Calculated properties

Formula & Space group & Case & observed & Method & Remark & Result \\
\hline
KLiS(100) surface & P4/nmm & 4.3 Å film & - & DFT-HSE06 & - & theoretical minimum direct band gap 2.678 eV \\
ZnHg2In3P3S3 & Cm & - & - & DFT-HSE06 & - & density 5.568 g/cc; mean nearest-neighbour (NN) spacing 2.456 Å; a 7.153 Å; lattice parameter b 12.40 Å; unit-cell parameter c 7.133 Å; lattice angle β of the conventional cell 109.5 ° \\
NbNiAl2 & P4/mmm & Cd substituting for Al, 1 in 16 & - & SCAN+rVV10 & doubtful: it includes the strain energy of another functional's geometry & ΔE_sub 1.55 eV \\
ordered Ga0.5Al0.5As0.5Sb0.5 & P3m1 & antimony-site germanium (next to 4 Ga), 1 in 9 & - & DFT-PBEsol & - & ΔE_sub 0.38 eV \\
ordered La3SnTe1.5S0.5 & P-1 & - & - & DFT-r2SCAN & - & mean density of states in a window of roughly ±0.4 eV centred on E_F 0.397 states/eV per atom \\
LiVN2 & I-42d & neutral vanadium-on-lithium antisite, 40-atom cell, from the pure elements & - & DFT-HSE06 & doubtful: it includes the strain energy of another functional's geometry & formation enthalpy 0.08 eV \\
CuZn2Al(100) surface & I4/mmm & 7.5 Å film & - & PET-OMAD-S (machine-learned potential) & - & E_surf 1.19 J m⁻² \\
SnO2 & Fd-3m & - & SnO2 (P42/mnm): volume 11.91 Å³/atom (diffraction) & SevenNet-l3i5 (machine-learned potential) & - & cell volume per atom 15.4 A^3/atom \\
1T-NbTe2 & P-3m1 & Sn substituting for Te, 12.5% Sn & - & HSE06+D3(BJ) & - & mean density of states in a window of roughly ±0.4 eV centred on E_F 0.510 states/eV per atom \\
FeGaGe(010) surface & Fddd & 8.5 Å film & - & DFT-PBEsol & - & work function φ 4.40 eV \\
Mo4Cr3 & P6/mmm & neutral chromium-site vacancy, 28-atom cell, Cr-rich & - & DFT-HSE06 & doubtful: it includes the strain energy of another functional's geometry & formation enthalpy 1.69 eV \\
La2Ag2Sn3 & P21/m & neutral lanthanum-site vacancy (12-fold site), 28-atom cell & - & HISS & - & mean density of states in a window of roughly ±0.4 eV centred on E_F 0.279 states/eV per atom \\
ordered Ga0.25Al0.75As & Pmm2 & - & - & DFT-r2SCAN & - & a 4.014 Å; lattice parameter b 8.027 Å; unit-cell parameter c 5.675 Å \\
M-type GdTaO4 & - & tantalum-site bismuth, 1 in 4 & - & MS1 & doubtful & cell spin magnetic moment 14 μ_B; highest spin moment of any atom 6.820 μ_B \\
Zr2N & I41/amd & nitrogen-site arsenic, 1 in 10 & - & r2SCAN+D3(BJ)-ATM & - & ΔE_sub 3.94 eV \\
Y8P3Te4Se & R-3m & yttrium-site lutetium (next to 3 P and 3 Te), 1 in 16 & - & DFT-HSE06 & - & mean density of states in a window of roughly ±0.4 eV centred on E_F 0.308 states/eV per atom \\
ordered In0.5Al0.5S(100) surface & I4/mcm & 3.9 Å film & - & SCAN+rVV10 & - & CBM depth below vacuum 5.27 eV \\
Sc4Pd2Ag(0001) surface & R-3m & 7.4 Å film & - & MGGAC & - & mean density of states in a window of roughly ±0.2 eV centred on E_F 0.711 states/eV per atom \\
Ca4Mg(101) surface & I4/m & 11.1 Å film & - & r2SCAN+rVV10 & - & work function φ 2.79 eV \\
Ba3SrPBr5 & Imm2 & - & - & DFT-HSE06 & - & theoretical energy band gap 2.60 eV \\
LaPt4Ag & F-43m & silver-site cadmium, 1 in 4 & - & DFT (LDA) & - & ΔE_sub -0.70 eV \\
FrLuS2 & - & thin film exposing the (11-20) face, about 8 Å thick (on the ordered crystal's own axes), with K for the outermost Fr & - & SG4 & - & CBM depth below vacuum 2.08 eV \\
Ti2Ag5 & I4/mmm & - & - & SevenNet-0 (machine-learned potential) & - & min. optical phonon freq. at Γ (imag. as negative) 42.58 1/cm \\
Sc2Zr2N3 & - & thin film exposing the (001) face, about 11 Å thick (on the ordered crystal's own axes), with Ti for the outermost Zr & - & DFT-r2SCAN & - & work function φ 3.37 eV \\
BaPt2Sb2 & C2/m & - & - & DFT-HSE06 & doubtful: it includes the strain energy of another functional's geometry & formation energy from the elements -0.95 eV per atom \\
Ag2SiTe3 & Imm2 & - & - & DFT-r2SCAN & - & a 4.352 Å; lattice parameter b 13.09 Å; unit-cell parameter c 6.426 Å; density 5.683 g/cc; mean nearest-neighbour (NN) spacing 2.611 Å; shortest interatomic distance 2.491 Å \\
Y2BiCu3O6 & C2/m & - & - & DFT (LDA) & doubtful & electron effective mass m* 2.12 m_e \\
WMo2S3Se3 & P3m1 & molybdenum-site vanadium (next to 3 S and 3 Se), 1 in 8 & - & r2SCAN+D3(BJ) & - & ΔE_sub -0.04 eV \\
Zr6NiCl15 & Im-3m & chlorine-site tellurium (site 1 of 2), 1 in 30 & - & DFT-r2SCAN & - & a 10.35 Å; mean distance between the dopant and its 2 nearest neighbours 2.742 Å; ΔV_atom/V_atom 2.809 % \\
Ti5GeSi2 & Fmmm & neutral nitrogen interstitial, 32-atom cell, from the pure elements & - & vdW-DF-cx & doubtful: it includes the strain energy of another functional's geometry & formation enthalpy -1.85 eV \\
Na2BaSiSe4(100) surface & I-42m & 3.7 Å film & - & DFT-HSE06 & - & IP 6.01 eV \\
Sn4S5 & I4/m & - & - & DFT-r2SCAN & - & formation energy from the elements -0.39 eV per atom \\